First-principles data

BaSr2CaTe4 [P2/m]; r2SCAN+SOC; V/N: 38.1 Å³/atom
NaZnAsO4 [I-4]; PET-OMat-S+D3(BJ) (machine-learned potential); V/N: 15.1 Å³/atom
CdI2-type SnSe2; LDA; V/N: 25.0 Å³/atom [experiment: volume 25.64 Å³/atom (diffraction)]
SnCd3SSe3 [R3m]; MS0; V/N: 23.4 Å³/atom
tetragonal PbTiO3 [P4mm], -1.2% uniaxial strain along [100]; MS-B86bl; V/N: 13.9 Å³/atom [experiment: unstrained PbTiO3 (P4mm): volume 12.62 Å³/atom (298 K, diffraction)]
magnesium gold indium selenide (Mg2AuInSe4) [Cm]; r²SCAN; V/N: 27.0 Å³/atom
sodium copper carbide (NaCuC2) [P4/mmm], uniaxially strained by -1% along [100]; GGA-PBEsol; V/N: 16.8 Å³/atom
tantalum silicide (Ta2Si) [I4/mcm]; SevenNet-l3i5 (machine-learned potential); V/N: 16.3 Å³/atom
sodium hydride (NaH) [R3m]; MS1; V/N: 13.9 Å³/atom [experiment: NaH (Fm-3m): volume 14.53 Å³/atom (diffraction)]
niobium gallium carbide (Nb2GaC) [R-3m]; r²SCAN; V/N: 14.6 Å³/atom
intermetallic Zr3RuCd2 [P4/mmm]; r²SCAN; V/N: 20.2 Å³/atom
AuCuGa4 [P4/mmm]; GGA-PBEsol; V/N: 17.2 Å³/atom